First-principles data

Ti4CoCu3 in I4mm, #107, (001)-plane biaxial strain: -0.8% by EAM (force field) -> volume per atom 15 Å³ per atom
B1 GaP by r²SCAN+SOC -> volume per atom 17 Å³ per atom [observed: GaP (F-43m): volume 20.24 Å³/atom (diffraction)]
La4Ni3PtO10 in P-1, #2, (001)-plane biaxial strain: -3% by SevenNet-l3i5 (machine-learned potential) -> volume per atom 13 Å³ per atom
FeCoNi2 in Pmmm by DFT (PBEsol) -> volume per atom 11 Å³ per atom
PbBe3S3Se in Pmm2, #25 by DFT (LDA) -> volume per atom 18 Å³ per atom
CaSn2Te3 in P-3m1, #164, (0001)-plane biaxial strain: -2% by BEEF-vdW -> volume per atom 34 Å³ per atom
WO2 in I41/amd by WC -> volume per atom 11 Å³ per atom [observed: WO2 (P21/c): volume 11.09 Å³/atom (diffraction)]
Ca2CrP3 in P-1, #2 by DFT (r2SCAN) -> volume per atom 20 Å³ per atom